{"compound": "As2 Ta1", "space_group": "C2/m", "method": "LDA", "mean atomic volume [Å3/atom]": 17.3}
{"compound": "TiGe3", "space_group": "I4/mmm", "method": "rev-vdW-DF2", "mean atomic volume [Å3/atom]": 17.3}
{"compound": "C2 Ta2 V1 W1", "space_group": "P3m1", "method": "MACE-MPA-0 (machine-learned potential)", "mean atomic volume [Å3/atom]": 12.9}
{"compound": "Al1 In2 Sb3", "space_group": "I-4m2", "method": "PET-OMAD-S (machine-learned potential)", "mean atomic volume [Å3/atom]": 32.6}
{"compound": "In1 Li1 Si1", "space_group": "F-43m", "method": "PBEsol", "mean atomic volume [Å3/atom]": 19.8}
{"compound": "Ge1 Pt1 Zr1", "space_group": "F-43m", "system": "under biaxial strain of -2% in the (111) plane", "method": "PBEsol", "mean atomic volume [Å3/atom]": 18.7, "experimental value": "unstrained Ge1 Pt1 Zr1 (Pnma): volume 16.91 Å³/atom (295 K, diffraction)"}
{"compound": "antifluorite Be2C", "system": "-0.8% strain applied along the [111] axis", "method": "PBEsol", "mean atomic volume [Å3/atom]": 6.6, "experimental value": "unstrained Be2C (Fm-3m): volume 6.77 Å³/atom (diffraction)"}
{"compound": "As1 Au1 Ca1", "space_group": "F-43m", "method": "LDA", "mean atomic volume [Å3/atom]": 21.9}
{"compound": "Al2 P1 Sb1", "space_group": "P-4m2", "method": "PET-OMAD-S+D3(BJ) (machine-learned potential)", "mean atomic volume [Å3/atom]": 23.7}
{"compound": "ZnO", "space_group": "F-43m", "system": "-1.2% uniaxial strain along [110]", "method": "PET-MAD-S 1.6 (machine-learned potential)", "mean atomic volume [Å3/atom]": 11.7, "experimental value": "unstrained ZnO (P63mc): volume 11.80 Å³/atom (diffraction)"}
{"compound": "Sr4S3O", "space_group": "Pm-3m", "method": "PET-OMAD-S+D3(BJ) (machine-learned potential)", "mean atomic volume [Å3/atom]": 23.7}
{"compound": "Mg1 S1 Se1 Zn1", "space_group": "P3m1", "system": "under biaxial strain of -1.5% in the (0001) plane", "method": "WC", "mean atomic volume [Å3/atom]": 22.7}
{"compound": "zinc-blende AlAs", "space_group": "F-43m", "method": "PBE", "mean atomic volume [Å3/atom]": 23.6, "experimental value": "volume 22.67 Å³/atom (diffraction)"}
{"compound": "Al2 Ga1 N3", "space_group": "I4/mmm", "system": "+3% strain applied along the [100] axis", "method": "revTPSS", "mean atomic volume [Å3/atom]": 8.9}
{"compound": "rock-salt ZrC", "method": "PBEsol", "mean atomic volume [Å3/atom]": 12.7, "experimental value": "volume 12.98 Å³/atom (298 K, diffraction)"}
{"compound": "cubic BN", "method": "LDA", "mean atomic volume [Å3/atom]": 5.8, "experimental value": "volume 5.91 Å³/atom (diffraction)"}
{"compound": "Mg3 S1 Te2", "space_group": "I-4m2", "method": "PET-MAD-S 1.6+D3(BJ) (machine-learned potential)", "mean atomic volume [Å3/atom]": 29.1}
{"compound": "Ag1 Sb1", "space_group": "P3m1", "method": "r2SCAN", "mean atomic volume [Å3/atom]": 23.3}
{"compound": "PbBrCl", "space_group": "P4/nmm", "method": "PBEsol", "mean atomic volume [Å3/atom]": 28.5}
{"compound": "rock-salt YS", "method": "PBEsol", "mean atomic volume [Å3/atom]": 20.3, "experimental value": "volume 20.65 Å³/atom (diffraction)"}
{"compound": "hexagonal close-packed Zr", "system": "+2.4% strain applied along the [11-20] axis", "method": "PET-OMat-S (machine-learned potential)", "mean atomic volume [Å3/atom]": 23.5, "experimental value": "unstrained Zr (P63/mmc): volume 23.28 Å³/atom (diffraction)"}
{"compound": "rock-salt SrTe", "space_group": "Fm-3m", "system": "P = 0.5 GPa", "method": "PET-OMAD-S (machine-learned potential)", "mean atomic volume [Å3/atom]": 35.5}
{"compound": "bcc Mo", "system": "under biaxial strain of -0.8% in the (001) plane", "method": "spline MEAM (force field)", "mean atomic volume [Å3/atom]": 15.7, "experimental value": "unstrained Mo (Im-3m): volume 15.59 Å³/atom (diffraction)"}
{"compound": "RhAgCu2", "space_group": "P4/mmm", "method": "MACE-MPA-0 (machine-learned potential)", "mean atomic volume [Å3/atom]": 14.1}